First-principles data

InSc2Mg (#12) / PBEsol / cell volume per atom: 22 Å3/atom
Ba5P4 (Cmce) / HSE06 / cell volume per atom: 33 Å3/atom [lab value: Ba5P4 (Pnma): volume = 32.10 Å³/atom (diffraction)]